- Na$_{3}$LiC$_{2}$O$_{6}$ [Cm, #8]: DFT (PBEsol) average ε$_{∞}$ 2.359, orientationally averaged refractive index in the long-wavelength limit 1.536
- BaNi$_{2}$P$_{2}$ [I4/mmm, #139]: WC theoretical energy band gap 0.00 eV [lab value: band gap 0 eV (122 type, a metal, no gap)]
- Co (cobalt) [Fm$\bar{3}$m, #225]: DFT (r2SCAN) mean density of states in a window of roughly ±0.4 eV centred on E$_{F}$ 0.743 states/eV per atom, spin polarization around the Fermi energy -65.82 %, Hill shear modulus 114.8 GPa, Hill-averaged Young's modulus 292.4 GPa, elastic constant C$_{11}$ 298.9 GPa, elastic constant C$_{12}$ 173.9 GPa [lab value: Young's modulus 199.7 GPa (β (fcc), 298 K), C11 225 GPa (298 K), C12 160 GPa (298 K); Co (P63/mmc): shear modulus 76.5 GPa]
- KNaTaNbO$_{6}$ [F$\bar{4}$3m, #216]: DFT (PBE) mean atomic volume 12.8 Å3/atom
- KO$_{3}$Cl [Pnma, #62], (100) slab, thickness t = 6.9 Å: DFT (PBE) E$_{vac}$ − E$_{VBM}$ 6.57 eV
- NbSe2 [P63/mmc], sheet, 4 layers: PBE+D3(BJ) mean nearest-neighbour distance 2.595 angstrom, geometric thickness (center to center of the outermost atoms) 21.63 angstrom, mean interlayer distance 6.083 angstrom
- B2 PdIn, (110) slab, thickness t = 6.9 Å: DFT (PBEsol) mean density of states in a window of roughly ±0.2 eV centred on E$_{F}$ 0.512 states/eV per atom
- In$_{2}$PSb [R3m, #160], neutral P antisite on the In site (next to 3 P and 1 Sb), relative to the pure elements, supercell of 28 atoms: PET-OMat-S (machine-learned potential) E$_{f}$ 2.04 eV